First-principles data

| Formula | Symmetry | Functional | Average volume per atom [Å3/atom] | expt. |
|---|---|---|---|---|
| orthorhombic Ti₃Sn | - | r²SCAN+rVV10 | 17.9 | - |
| InSb₃S₆ | Cmc2₁ | HSE06+D3 | 24.3 | - |
| CuAlTeSe | Cc | DFT (r2SCAN) | 24.3 | - |
| Sc2SiSe | I41/amd | r²SCAN+rVV10 | 20.3 | - |
| Pd₅Au₂ intermetallic | C2/c | DFT (r2SCAN) | 15.7 | - |
| InAlP2 | P-4m2 | hybrid DFT (HSE06) | 22.9 | - |
| Ta₃Se₂ (tantalum selenide) | I4/mmm | optB86b-vdW | 19.4 | - |
| ZrGeSb | P4/nmm | r²SCAN+D4 | 21.0 | - |
| Cu₂ZnSiSe₃S | Cm | r²SCAN+rVV10 | 20.0 | - |
| CsHoZnTe3 | Cmcm | hybrid DFT (HSE06) | 36.9 | volume 35.31 Å³/atom (153 K, diffraction) |
| Ba₂LaRuO₆ (barium lanthanum ruthenium oxide) | C2/m | DFT (r2SCAN) | 15.7 | Ba2LaRuO6 (P-1): volume 15.59 Å³/atom (diffraction) |
| HfWSi (hafnium tungsten silicide) | P-62m | DFT (r2SCAN) | 16.4 | - |
| CdSe | P6222 | HSE06+D3 | 24.5 | CdSe (P63mc): volume 28.05 Å³/atom (diffraction) |
| half-Heusler MgPdSb | - | DFT (r2SCAN) | 20.9 | - |
| LaGaSe₂ (lanthanum gallium selenide) | Pm | hybrid DFT (HSE06) | 24.7 | - |
| high-temperature monoclinic bismuth phosphate | - | r²SCAN+rVV10 | 13.3 | volume 13.44 Å³/atom (diffraction) |
| L10 FePd | P4/mmm | OFR2 | 13.3 | - |
| ErFe2B2 | I4/mmm | DFT (r2SCAN) | 11.3 | volume 11.60 Å³/atom (diffraction) |
| AgScSeS | P3m1 | DFT (r2SCAN) | 22.4 | - |
| SrPbO₂ (strontium lead oxide) | P2₁/c | DFT (r2SCAN) | 17.8 | - |
| cesium dichloroiodide | R-3m | optB86b-vdW | 34.5 | volume 35.27 Å³/atom (diffraction) |
| ordered Hg₀.₂Cd₀.₈ | I4/mmm | DFT (r2SCAN) | 22.5 | - |
| germanium selenide | Cmcm | r²SCAN+D4 | 26.6 | GeSe (Pnma): volume 22.91 Å³/atom (diffraction) |
| Sr5V3O13 | P63/m | DFT (r2SCAN) | 15.5 | - |